DFT results

At the HSE06 level, BaIn2O4 in Fd-3m shows a theoretical VBM–CBM gap of 3.07 eV. Experimentally, BaIn2O4 (monoclinic, P21/c) has a band gap of 2.8 eV (powder, diffuse reflectance). At the r2SCAN level, ZrPtGe in F-43m shows a theoretical VBM–CBM gap of 1.36 eV. According to HSE06, K2SrTa2O7 in I4/mmm (at 3 GPa) has a theoretical VBM–CBM gap of 3.55 eV. As measured, K2SrTa2O7 (I4/mmm) has an optical gap of 3.8 eV (roughly, at an unstated temperature, by diffuse reflectance, on a powder). At the HSE06 level, Li2MgBr4 in Cmmm shows a theoretical VBM–CBM gap of 5.83 eV.